DFT results

crystal	symmetry	case	lab value	functional	remark	result
Zn<sub>4</sub>Hg<sub>2</sub>SSe<sub>5</sub>	#8	-	-	r²SCAN	-	cell volume per atom 24.3 Å³ per atom
B<sub>2</sub>PAs	#160	-	-	GLLB-SC	-	harmonic mean of the directional hole effective masses 0.256 mₑ
ZnPd<sub>2</sub>NiSc<sub>4</sub>	#166	-	-	mBEEF	-	ΔE<sub>f</sub> -0.74 eV/atom
paraelectric thiourea (CH<sub>4</sub>N<sub>2</sub>S)	-	-	highest zone-centre phonon 3377 cm⁻¹ (powder, FTIR transmission)	HSE06+D3	without LO-TO splitting	highest optical phonon frequency at Γ 3599 1/cm
ZrHfPb<sub>2</sub>O<sub>6</sub>	#123	-	-	rSCAN	doubtful: it includes the strain energy of another functional's geometry	ΔE<sub>f</sub> -2.79 eV/atom
PtSrO<sub>3</sub>	#182	at the lattice parameters of CaPtO<sub>3</sub>	-	M06-HF	-	calculated E<sub>g</sub> 11.15 eV
SrNaSb	#194	uniaxial strain ∥ [1-100]: +1%	-	PET-MAD-S 1.6 (machine-learned potential)	-	E<sub>strained</sub> − E<sub>unstrained</sub> 0.104 meV/atom; axial stress under uniaxial loading (tensile positive) 0.062 GPa
MgZnPbTiO6	R3	-	-	r²SCAN	-	ΔE<sub>f</sub> -2.23 eV/atom
C10H8BrNO2S	P-1	-	-	HSE06+D3	doubtful	harmonic mean of the directional hole effective masses 2.891 mₑ
InAlHgS<sub>2</sub>Te<sub>2</sub>	#5	-	-	PBEsol	doubtful	m<sub>e</sub>* 0.14 mₑ
CrLuB<sub>4</sub>	#65	-	-	PBEsol	-	N(E) within ~0.4 eV of E<sub>F</sub> 0.233 states/eV per atom
SnMg<sub>2</sub>GeP<sub>4</sub>	#82	-	-	r²SCAN	-	ΔE<sub>f</sub> -0.40 eV/atom
CuInSn	C2/m	on the lattice of AuInSn	-	r²SCAN	-	N(E) within ~0.2 eV of E<sub>F</sub> 0.448 states/eV per atom
Sr3Cu2Zn2As4	P-3m1	+2.4% biaxial strain in the (0001) plane	-	WC	-	N(E) within ~0.4 eV of E<sub>F</sub> 0.051 states/eV per atom
AlCuPtSc	#216	-	-	HSE06	doubtful: it includes the strain energy of another functional's geometry	ΔE<sub>f</sub> -0.92 eV/atom
In<sub>12</sub>NiCo	#139	biaxially strained by +0.75% in the (110) plane	-	r²SCAN	doubtful	E<sub>strained</sub> − E<sub>unstrained</sub> 0.861 meV/atom
TiRhCu2	I4/mmm	+3% uniaxial strain along [100]	-	revTPSS	-	N(E) within ~0.2 eV of E<sub>F</sub> 0.432 states/eV per atom; average electron speed at the Fermi level 3.719 10⁵ m/s
MnLi<sub>2</sub>SiSe<sub>4</sub>	#121	biaxially strained by +0.75% in the (001) plane	-	r²SCAN	-	net magnetic moment μ 0.62 μB/atom
MoPtGa	Cmmm	+1% uniaxial strain along [100]	-	r²SCAN	-	cell volume per atom 15.3 Å³ per atom
PbSr<sub>2</sub>H<sub>8</sub>	#12	-	-	MACE-MPA-0 (machine-learned potential)	-	ΔE<sub>f</sub> -0.05 eV/atom
IrHf<sub>2</sub>Si<sub>2</sub>	#12	at 2 GPa	-	MACE-MPA-0 (machine-learned potential)	-	cell volume per atom 16.4 Å³ per atom
copper aluminum oxide	#122	-	-	PBEsol	-	N(E) within ~0.2 eV of E<sub>F</sub> 0.528 states/eV per atom
MoV<sub>2</sub>Si	#40	-	-	WC	doubtful: it includes the strain energy of another functional's geometry	ΔE<sub>f</sub> -0.52 eV/atom
NaRb<sub>2</sub>P	#194	-	-	r²SCAN	-	Debye temperature derived from elastic moduli 196.0 K